Computed values

With HSE06 hybrid DFT, we obtain for Ag3VO4 in C2/c (-2.25% biaxial strain in the (001) plane) a theoretical Eg (direct) of 2.493 eV.
With DFT (PBE), we obtain for hcp Al in P63/mmc a Debye temperature from elastic constants of 374.1 K. Experimentally, Al (Fm-3m) has a Debye temperature of 428 K (low-temperature value).
Calculations on tetragonal Sr2TiZrO6 in P4/mmm, No. 123 with DFT (PBE) yield an enthalpy of formation of -3.17 eV per atom.
Calculations on MgGa2GeN4 in I-4 (-0.75% biaxial strain in the (001) plane) with DFT (PBEsol) yield a cell volume per atom of 11.5 Å^3/atom.
Calculations on cubic S in Pm-3m, No. 221 (uniaxially strained by +1.5% along [111]) with DFT (PBE) (remark: doubtful: the k-mesh, or the interpolation on it, may be too coarse) yield a strain-induced change in total energy of -0.447 meV per atom and a tension-positive uniaxial stress of 0.086 GPa.
With PBE+D3(BJ), we obtain for tetragonal ZnHgI4 in P-4m2, No. 115 (uniaxially strained by -2.4% along [100]) (remark: without LO-TO splitting) a top zone-centre optical mode of 200 cm^-1.
Calculations on trigonal VW3CN3 in P3m1, No. 156 with PET-MAD-S 1.6 (machine-learned potential) yield a cell volume per atom of 9.9 Å^3/atom.
Calculations on monoclinic Nb8AsP7 in C2, No. 5 (under biaxial strain of +1.5% in the (001) plane) with DFT (PBE) yield a cell volume per atom of 16.6 Å^3/atom.
With DFT (PBEsol), we obtain for SnGe in F-43m (+3% biaxial strain in the (001) plane) a cell volume per atom of 29.4 Å^3/atom.
With HSE06 hybrid DFT, we obtain for orthorhombic Cd2HgSTe2 in Imm2, No. 44 (uniaxially strained by -0.8% along [001]) a theoretical VBM–CBM gap of 0.68 eV.
Calculations on B2 NiAl in Pm-3m, No. 221 with DFT-LDA yield a cell volume per atom of 11.4 Å^3/atom. Measurements on it find a volume of 11.96 Å³/atom (diffraction).
Calculations on Cd5ZnO6 in P-3m1 (+4.5% biaxial strain in the (0001) plane) with PBEsol+D3 yield a theoretical VBM–CBM gap of 0.00 eV. In the lab, Cd5ZnO6 (alloy, Fm-3m) shows a band gap of 1.09 eV (film, ARPES).
With DFT (PBE), we obtain for AuNi3Sn4 in C2/m an enthalpy of formation of -0.22 eV per atom.
Calculations on BaScAg2Sb4 in P4mm with DFT (PBEsol) yield a density of states N(E) averaged over approximately EF ± 0.2 eV of 0.562 states/eV per atom.
With DFT (PBE), we obtain for orthorhombic La2BiAl3O9 in Cmmm, No. 65 a mass density of 7.170 g/cm3, an average nearest-neighbor distance of 2.056 Å, a unit cell dimension a of 5.375 Å, a unit-cell edge length b of 16.12 Å, a lattice constant c of 3.805 Å and an average distance from the Bi site to its 12 nearest neighbors of 2.691 Å.
Calculations on NiAs-type SnCu in P63/mmc (+0.5% uniaxial strain along [0001]) with DFT-LDA yield a cell volume per atom of 18.0 Å^3/atom. In experiments on unstrained SnCu (P63/mmc), the volume is 19.33 Å³/atom (diffraction).